First-principles data

Mo2WSn6 (C222) / LDA / bulk modulus K 149 GPa
FeBC (P63mc) / LDA / N(E) within ~0.2 eV of E_F 0.598 states/eV per atom / spin polarization P close to the Fermi level -21.33 % / largest local spin magnetic moment μ_spin 2.221 Bohr magnetons
InTe (indium(II) telluride) (I4/mcm) / HSE06 / calculated bandgap 0.00 eV [measured: band gap 0.22 eV (polycrystal, optical absorption)]
BiBr3 (P-31m), sheet, 1 layer / rSCAN / hole effective mass (harmonic mean over directions) 2.507 m0
LaZn3Si2 (P6/mmm) / WC / N(E) within ~0.4 eV of E_F 0.464 states/eV per atom
NbSe2 (niobium(IV) selenide) (P63/mmc), 2D slab, 3-layer stack / PBE+D3(BJ) / work function φ 5.56 eV [measured: NbSe2 (P63/mmc): work function 5.9 eV]
Zn4TeSSe2 (Cm) / PBEsol / E_f -0.61 eV/atom
NaS (disodium disulfide) (P31m), point defect H_i^×, 36-atom simulation cell / PBEsol (remark: doubtful) / net spin magnetization integrated over the cell 0.076 Bohr magnetons / largest local spin magnetic moment μ_spin 0.016 Bohr magnetons